## Ba3PtZrSe4S2 (space group Cc, No. 9)
DFT-r2SCAN results
volume: 28.9 Å³ per atom

## Y3O (space group P6322, No. 182)
DFT-r2SCAN results
volume: 23.4 Å³ per atom

## Sr8Hf3Ge5O24 (space group I41/a, No. 88)
DFT-r2SCAN results
volume: 14.4 Å³ per atom

## Na3Er4CuPd24O32 (space group Imm2)
DFT-PBEsol results
volume: 11.7 Å³ per atom

## Sc3SbTe3 (space group I4132, No. 214)
r2SCAN+rVV10 results
volume: 28.4 Å³ per atom

## Tm6Ni13Zn3 (space group C2/m, No. 12), spin polarization neglected
DFT-r2SCAN results
volume: 15.3 Å³ per atom

## BaLa3Al4O12 (space group Im-3m, No. 229)
DFT-r2SCAN results
volume: 11.1 Å³ per atom

## AuMo2CO2 (space group P-6m2, No. 187)
DFT-r2SCAN results
volume: 13.1 Å³ per atom

## La2TiO5 (space group P21/c, No. 14)
DFT-HSE06 results
volume: 12.9 Å³ per atom
experimental value: La2TiO5 (Pnma): volume 15.32 Å³/atom (diffraction)

## BaAlGeN3 (space group Cc, No. 9)
DFT-HSE06 results
volume: 13.6 Å³ per atom

## HfNiSb (space group P63/mmc, No. 194), spin polarization neglected
DFT-r2SCAN results
volume: 18.5 Å³ per atom

## Nb2WO8 (space group Pmmn)
r2SCAN+rVV10 results
volume: 13.9 Å³ per atom

## Hg2Tl7 (space group P-3m1, No. 164)
r2SCAN+rVV10 results
volume: 28.3 Å³ per atom

## Rb2CuSb (space group Cmcm, No. 63)
DFT-r2SCAN results
volume: 36.3 Å³ per atom

## GeNb7S16 (space group P-1, No. 2)
r2SCAN+rVV10 results
volume: 20.0 Å³ per atom

## Ba8Nb7O24 (space group P3m1)
DFT-r2SCAN results
volume: 14.5 Å³ per atom

## divanadium pentoxide (space group P4mm, No. 99)
DFT-HSE06 results
volume: 14.1 Å³ per atom
experimental value: V2O5 (Pmmn): volume 12.80 Å³/atom (292 K, diffraction)

## Ru3Zn2Si2 (space group I4/mmm, No. 139)
DFT-r2SCAN results
volume: 12.9 Å³ per atom

## thallium iodate (space group R3m, No. 160)
DFT-r2SCAN results
volume: 18.6 Å³ per atom

## AgF2 (space group Cmc21)
DFT-r2SCAN results
volume: 15.2 Å³ per atom
experimental value: AgF2 (Pbca): volume 13.59 Å³/atom (diffraction)

## Cu(IO3)2 (space group P21)
r2SCAN+U results
volume: 14.7 Å³ per atom

## Ba6Bi6ICl29 (space group C2, No. 5)
HSEsol results
volume: 36.9 Å³ per atom

## HfTa3Si2 (space group Fmm2, No. 42)
DFT-r2SCAN results
volume: 16.5 Å³ per atom

## Ba4Mn4(P2NO6)(P2O7)3 (space group P1)
r2SCAN+U results
volume: 13.2 Å³ per atom

## CoGa2 (space group P4/mmm)
r2SCAN+rVV10 results
volume: 14.5 Å³ per atom

## LiMgSbO4 (space group I-4, No. 82)
r2SCAN0 results
volume: 10.9 Å³ per atom

## RbTlCuNbOTe3 (space group P21/c, No. 14)
DFT-r2SCAN results
volume: 32.9 Å³ per atom

## Ga2SiS2 (space group R3m, No. 160)
r2SCAN+D4 results
volume: 21.4 Å³ per atom

## MgIr (space group Pm-3m, No. 221)
r2SCAN+rVV10 results
volume: 14.6 Å³ per atom

## SrPdO3 (space group P63cm, No. 185)
r2SCAN+rVV10 results
volume: 13.4 Å³ per atom

## monoclinic lanthanum orthotantalate (space group P21/c, No. 14)
DFT-r2SCAN results
volume: 14.2 Å³ per atom
experimental value: volume 13.59 Å³/atom (diffraction)

## Cs4MgAl6F24 (space group R-3m)
r2SCAN+rVV10 results
volume: 14.3 Å³ per atom